Simulation summary

[a learned potential, which relaxed it where DFT didn't] Ca3Sc5As4 in R-3m: equilibrium volume predicted by a machine-learned interatomic potential = 26.37 Å³ per atom, formation energy of the structure optimised solely with a machine-learnt potential = -0.960 eV per atom, energy above hull after MLIP-only relaxation = 125 meV per atom
[r2SCAN] BaPtAs in P2_13: volume per atom = 25.8 Å³ per atom
[a learned potential, at 300 K with vibrations, on a structure that the potential relaxed and DFT didn't] Sm2AlGe2 in P4/mbm: vibrationally corrected equilibrium volume at 300 K (machine learning interatomic potential) = 22.06 Å³ per atom
[PBEsol] CaNi2Zn2 in I4/mmm, wavelength: 633, thickness: 10: plasma energy (minimum over polarisation directions) = 4.48 eV, second-largest principal plasma energy ħω_p as a fraction of the largest = 1, optical reflectivity at a wavelength of 633 nm = 64 %, localized surface plasmon resonance quality factor −ε_1/ε_2 at 633 nm = 0.47, L* value = 82, red–green coordinate a* = 2
[r²SCAN+rVV10] NbO2(OCN) in P2_1/m (remark: without LO-TO splitting): ω_max(Γ) = 2348 cm⁻¹
[r2SCAN] SrNb3O6 in P-62m: optical transmission window width above the lowest-energy plasmon = 0.00 eV, width of the photon-energy range with indefinite permittivity = 0.35 eV, CIELAB chroma = 9, L* value = 55, red–green coordinate a* = -2, b* = -9
[r²SCAN+rVV10] Cs4Ag3AuI8 in P1: volume per atom = 40.7 Å³ per atom
[HSE06] Ba2BiNbO6 in R-3: calculated smallest direct gap = 3.14 eV; vs experimental value: Ba2BiNbO6 (double perovskite, R-3): smallest direct gap 3.24 eV (film, UV-vis transmission and reflection)
[r²SCAN+rVV10, averaged at 300 K] Cs2HfI6 in P-3m1: avg. m_h* = 1.42 m_e
[r2SCAN] NaAgO2 in Cmcm: ρ_calc = 4.71 g/cm3, E_compound − E_competing phases = 71 meV per atom, cohesive energy E_c = 3.15 eV per atom
[r2SCAN] La3AgGeS7 in P63: magnetization M = 0.00 μB per atom
[r2SCAN] ThCr2Si2-type BaRu2As2 in I4/mmm: electrical resistivity at 300 K = 28.5 uOhm cm; vs experimental value: resistivity 170 μΩ cm (polycrystal, 310 K, DC four-probe)